Calculated properties

crystal, space group, method, volume [Å³ per atom], expt.
Cs3ScCl6, C2/c, r²SCAN+rVV10, 32.7, "Cs3ScCl6 (Fm-3m): volume = 34.44 Å³/atom (293 K, diffraction)"